DFT results

At the PBE0 level, γ-lithium nitridoborate shows a calculated widest gap near the Fermi level of 5.274 eV and a calculated gap between filled and empty levels of 5.274 eV. According to DFT (r2SCAN), a chlorine-for-selenium substitution (Cl_{Se}) in a sheet of MoSSe (8.33% Cl-doped) has a height between the outermost atoms of 3.335 Å and a change in area per atom of 0.497 %. At the DFT-PBE level, P substituting for S in a sheet of WSSe (1 in 12) (remark: doubtful) shows an electron affinity of 4.89 eV. According to AM05, Ti2SiGe (Pmmm) has a density of states within about 0.4 eV of the Fermi level of 0.635 states/eV per atom. At the CHGNet 0.3.0 (machine-learned potential) level, CuAl2-type chromium diantimonide shows a volume of 20.0 Å³ per atom. Experiment gives CrSb2 (Pnnm) a volume of 22.59 Å³/atom (diffraction). According to PET-MAD-S 1.6 (machine-learned potential), a (001)-oriented B1 indium(III) arsenide surface (8.5 Å thick film) has a surface energy of 0.42 J/m². As measured, InAs (F-43m) has a surface energy of 0.43 J/m² (single crystal, (110) face, indentation). According to DFT-PBE, BiNbTa2Na4O12 (I4/mmm) has a density of 6.041 g/cm³, a mean distance to the nearest neighbour of 2.139 Å, a lattice constant a of 5.687 Å, a lattice constant c of 16.11 Å, a mean distance from Nb to its 6 nearest neighbours of 1.974 Å and a mean distance from Bi to its 6 nearest neighbours of 2.076 Å. At the PBE+D3(BJ) level, an arsenic-for-selenium substitution (As_{Se}) (site 3 of 3) in GaIn3TeSe3 (P3m1) (16.7% As-doped) shows a calculated gap between filled and empty levels of 0.000 eV. At the EAM (force field) level, Ni2PtFe (P-6m2) (remark: without LO-TO splitting) shows a top optical phonon of 305 cm⁻¹. At the PBE0@PBE level, a neutral selenium-on-sulfur antisite defect (Se_{S}) (site 3 of 3) in Sn4S5Se3 (R3m) (24-atom supercell) shows a calculated widest gap near the Fermi level of 2.052 eV and a calculated gap between filled and empty levels of 2.052 eV. In the lab, undoped SnS1.25Se0.75 (alloy, P-3m1) shows an optical gap of 1.71 eV (300 K, piezoreflectance). According to DFT-PBE, the (10-10) surface plane of bromellite (beryllia) (11.7 Å thick film) has a calculated band gap of 6.13 eV. In the lab, bulk BeO (wurtzite, P63mc) shows a band gap of 10.5 eV (approximate value). At the PET-OMAD-S (machine-learned potential) level, the (11-20) surface of AgCu2Sn (P-6m2) (4.1 Å film) shows a surface energy of 0.99 J/m².